CuSe2 in I-42m, no spin | r2SCAN+rVV10 | E_form: -0.01 eV/atom [experiment: CuSe2 (Pnnm): formation enthalpy -43.1 kJ/mol (at 298 K, by calorimetry)]
PtPd11La28 in Cm | r2SCAN meta-GGA | E_form: -0.56 eV/atom